Task: estimate the PET-OMat-S (machine-learned potential) result for trigonal CsP2TlZn2 (No. 164).
Answer: atomic volume 27 Å^3/atom

Q: What does MS2 give for trigonal dimagnesium silicate (Mg2SiO4) (No. 164) ((0001) in-plane biaxial strain of -0.8%)?
A: The atomic volume is 10 Å^3/atom.
In experiments on unstrained Mg2SiO4 (Pnma), the volume is 10.37 Å³/atom (295 K, diffraction).

Task: estimate the HSE06 result for CsCu2P (I41/amd).
Answer: atomic volume 31 Å^3/atom

Q: What does rVV10 give for triclinic C34H44 (No. 2) (at 0.5 GPa) (remark: doubtful: the cell isn't fully relaxed)?
A: The atomic volume is 8 Å^3/atom.
As measured, C34H44 (P-1) at ambient pressure has a volume of 8.63 Å³/atom (223 K, diffraction).

Task: estimate the r2SCAN+rVV10 result for cubic silicon(IV) chloride (SiCl4) (No. 217) (at 1 GPa).
Answer: atomic volume 28 Å^3/atom

Q: What does PBEsol give for Ag7Mg (Fmmm)?
A: The atomic volume is 17 Å^3/atom.

Task: estimate the r2SCAN+D3(BJ) result for trigonal Br2Cl4Hf3 (No. 156) ((0001) in-plane biaxial strain of -0.75%).
Answer: atomic volume 22 Å^3/atom

Task: estimate the PET-OMat-S (machine-learned potential) result for tetragonal GeLaMn2Si (No. 107) ((001) in-plane biaxial strain of +0.5%).
Answer: atomic volume 18 Å^3/atom

Q: What does r2SCAN+rVV10 give for orthorhombic C4H10N2O4 (No. 19) (at 2 GPa)?
A: The atomic volume is 7 Å^3/atom.
When C4H10N2O4 (P212121) at ambient pressure is measured, the volume is 8.11 Å³/atom (diffraction).

Q: What does PBEsol give for trigonal AlAsIn2P2 (No. 156) ((0001) in-plane biaxial strain of +1.6%)?
A: The atomic volume is 25 Å^3/atom.

Q: What does B3PW91 give for HgHfN2 (P3m1)?
A: The atomic volume is 14 Å^3/atom.

Task: estimate the PET-OMat-S (machine-learned potential) result for Co2NiAl (Fm-3m) (+1.6% uniaxial strain along [111]).
Answer: atomic volume 11 Å^3/atom

Task: estimate the rev-vdW-DF2 result for rhombohedral SeTe2 (No. 160) ((0001) in-plane biaxial strain of -2.4%).
Answer: atomic volume 30 Å^3/atom

Q: What does HSE06 give for hcp wolfram?
A: The atomic volume is 16 Å^3/atom.
In experiments on W (Im-3m), the volume is 15.85 Å³/atom (298 K, diffraction).

Task: estimate the r²SCAN result for cubic CdPd7 (No. 225) ((110) in-plane biaxial strain of -2.4%).
Answer: atomic volume 15 Å^3/atom

Task: estimate the PET-MAD-S 1.6 (machine-learned potential) result for tetragonal Cd3S3SeZn (No. 123).
Answer: atomic volume 20 Å^3/atom